When CoIn2 (space group I4/mcm, #140) is calculated with HSE (remark: doubtful), the min. optical phonon freq. at Γ (imag. as negative) is 17.93 1/cm.

We ran GGA-PBEsol on BeMg3S3Te (space group R3m, #160) and found that its calculated VBM–CBM gap is 1.76 eV.

When BaZn (space group Cmcm) is calculated with MS2, the ΔHf is -0.11 eV per atom.

We ran GGA-PBEsol on cubic CTi2 and found that its mean density of states in a window of roughly ±0.4 eV centred on EF is 0.521 states/eV per atom.

When Pd2ScZn3 (space group P4mm, #99) is calculated with PET-MAD-S 1.6 (machine-learned potential), the V/N is 15.3 Å^3/atom.

We ran r²SCAN on BeSSeTeZn2 (space group C2, #5) and found that its static dielectric constant ε0 is 9.6.

We ran LDA on HgInSbSe (space group R3m, #160) and found that its V/N is 30.7 Å^3/atom.

When Pt4Ru2Sc3Zr3 (space group I4/mmm, #139) is calculated with AM05, the mean density of states in a window of roughly ±0.4 eV centred on EF is 0.637 states/eV per atom.

Measurements on O3Se (P-421c) find a volume of 15.32 Å³/atom (diffraction). When O3Se (space group P6322, #182) is calculated with GGA-PBEsol, the V/N is 9.2 Å^3/atom.

When AsPdRh (space group P4/nmm, #129) is calculated with PET-MAD-S 1.6 (machine-learned potential), the min. optical phonon freq. at Γ (imag. as negative) is 50.52 1/cm.

We ran r²SCAN on HgIn2SnI4 (space group C2/m) and found that its ΔHf is -0.57 eV per atom.

When Ag2Cl6NaSc (space group R3, #146) is calculated with GGA-PBEsol, the bulk modulus B is 34 GPa.

When GaHRbSb (space group P3m1, #156) is calculated with WC, the V/N is 25.7 Å^3/atom.

When AgBa2Cu (space group R3m, #160) (-3% biaxial strain in the (11-20) plane, other dimensions held) is calculated with HSE (remark: without LO-TO splitting), the ω_max(Γ) is 141 1/cm.

We ran HSE on GaSn3C3N (space group Pm) and found that its calculated min. direct gap is 1.424 eV.

We ran HSE on Mo2NiRu (space group Cmmm, #65) and found that its ΔHf is 0.10 eV per atom.

When Ti3NiRh2 (space group P4/mmm) (on the lattice of Ti3IrRh2) is calculated with HISS, the mean density of states in a window of roughly ±0.2 eV centred on EF is 0.702 states/eV per atom.

When Ag2La3In (space group P4/mmm) (on the lattice of Mg2La3In) is calculated with HSE (remark: doubtful: the average over energy may be far from the value at the Fermi level itself, and can even change the other way), the mean density of states in a window of roughly ±0.2 eV centred on EF is 0.897 states/eV per atom.

We ran PBEsol+DMFT on PtNi2 (space group Cmcm) and found that its calculated VBM–CBM gap is 0.00 eV.

When ScSe (space group P-6m2, #187) is calculated with r²SCAN, the mean density of states in a window of roughly ±0.2 eV centred on EF is 1.379 states/eV per atom, the mean carrier speed at the Fermi energy is 2.293 10⁵ m/s, the direction-averaged ωp is 3.687 eV, the ab-plane unscreened plasma frequency is 3.828 eV, the bare c-axis plasma frequency ωp,c is 3.389 eV and the ⟨ρλ⟩ (orientational average) is 10.58 10⁻¹⁶ Ω m².

We ran GGA-PBEsol on AgF6GaSn (space group P312, #149) and found that its V/N is 15.1 Å^3/atom.

We ran HSE on CdLu3N (space group Pm-3m) and found that its V/N is 20.8 Å^3/atom.

We ran GAM on ordered Mg0.5Cd0.5Se (space group R3m, #160) (on the lattice of MgZnSe2) and found that its calculated min. direct gap is 1.628 eV.

When unstrained NbS (P63/mmc) is measured, the volume is 15.42 Å³/atom (diffraction). When NiAs-type NbS (+2% uniaxial strain along [1-100]) is calculated with mBEEF, the V/N is 15.4 Å^3/atom.